{"formula": "monoclinic GaAl₃P₃Sb", "sg": "Cm", "case": "-2% uniaxial strain along [010]", "xc": "HSE06", "volume [Å^3/atom]": 22.3}
{"formula": "hexagonal hafnium nitride", "sg": "P6₃/mmc", "xc": "r2SCAN", "volume [Å^3/atom]": 11.6, "expt.": "HfN (Fm-3m): volume = 11.53 Å³/atom (diffraction)"}